Computed values

NaScPBr [R3m, rhombohedral] by r2SCAN → formation energy from the elements -1.50 eV/atom
CrVO$_4$-III by r2SCAN → formation energy from the elements -2.50 eV/atom
TiReS$_4$ [P-6m2, hexagonal] by PBE+D3(BJ) → formation energy from the elements -0.86 eV/atom
NaFeAsO$_4$ [R-3, rhombohedral] by PBE+U → formation energy from the elements -1.73 eV/atom
NaBSe$_2$ [P3m1, trigonal] by PBEsol (remark: doubtful: it includes the strain energy of another functional's geometry) → formation energy from the elements -0.11 eV/atom
HfZrMo$_2$O$_8$ [P2/m, monoclinic] by PBE → formation energy from the elements -2.48 eV/atom
Fe2CoNi [P4/mmm] by WC (remark: doubtful: it includes the strain energy of another functional's geometry) → formation energy from the elements 0.04 eV/atom
In$_4$B$_4$As$_3$P$_5$ [Pmm2, orthorhombic] by PET-MAD-S 1.6 (machine-learned potential) → formation energy from the elements 0.01 eV/atom
YAlO$_3$ [I4/mcm, tetragonal] by SevenNet-0 (machine-learned potential) → formation energy from the elements -3.30 eV/atom [measured: YAlO3 (perovskite, Pnma): formation enthalpy -3.7589 eV/atom (298 K)]
InSe, sheet by MACE-MPA-0 (machine-learned potential) → formation energy from the elements -0.53 eV/atom
Ta3Ti2C5 [C2/m] by WC → formation energy from the elements -0.90 eV/atom
SrSi$_2$ [P4$_3$32, cubic] by PBEsol → formation energy from the elements -0.41 eV/atom [measured: SrSi2 (I41/amd): formation enthalpy -120.9 kJ/mol (298 K, Knudsen effusion mass spectrometry and weight loss)]
RuO$_2$ [P4$_2$/mnm, tetragonal] by PBE (remark: doubtful: it includes the strain energy of another functional's geometry) → formation energy from the elements -1.05 eV/atom [measured: formation enthalpy -304.6 kJ/mol (298 K)]
Y$_2$PdInSn$_4$ [P4/mmm, tetragonal] by PBE (remark: doubtful: it includes the strain energy of another functional's geometry) → formation energy from the elements -0.52 eV/atom
GaAlSb$_2$ [P3m1, trigonal] by PET-OMAD-S (machine-learned potential) → formation energy from the elements -0.12 eV/atom
W5GeSi9 [Imm2] by PET-OMAD-S (machine-learned potential) → formation energy from the elements -0.40 eV/atom
ZrVSe$_4$ [Pc, monoclinic] by PBEsol → formation energy from the elements -0.86 eV/atom
RhPt$_2$Ni [P3m1, trigonal] by PET-OMat-S (machine-learned potential) → formation energy from the elements 0.03 eV/atom
LaLu$_5$Al$_2$O$_{12}$ [Cm, monoclinic] by PBE (remark: doubtful: it includes the strain energy of another functional's geometry) → formation energy from the elements -3.36 eV/atom
Sc$_2$AlN$_3$ [I4/mmm, tetragonal] by PBE → formation energy from the elements -1.57 eV/atom
ScGeBi$_3$Se$_7$ [P3m1, trigonal] by LDA (remark: doubtful: it includes the strain energy of another functional's geometry) → formation energy from the elements -0.59 eV/atom
Na$_2$TaBiO$_6$ [P4/mmm, tetragonal] by PBE → formation energy from the elements -1.80 eV/atom
Sn$_4$S$_3$Se [R-3m, rhombohedral] by PET-OMAD-S (machine-learned potential) → formation energy from the elements -0.46 eV/atom
NaCuCl$_2$ [Amm2, orthorhombic] by PBE+D4 (remark: doubtful: it includes the strain energy of another functional's geometry) → formation energy from the elements -1.04 eV/atom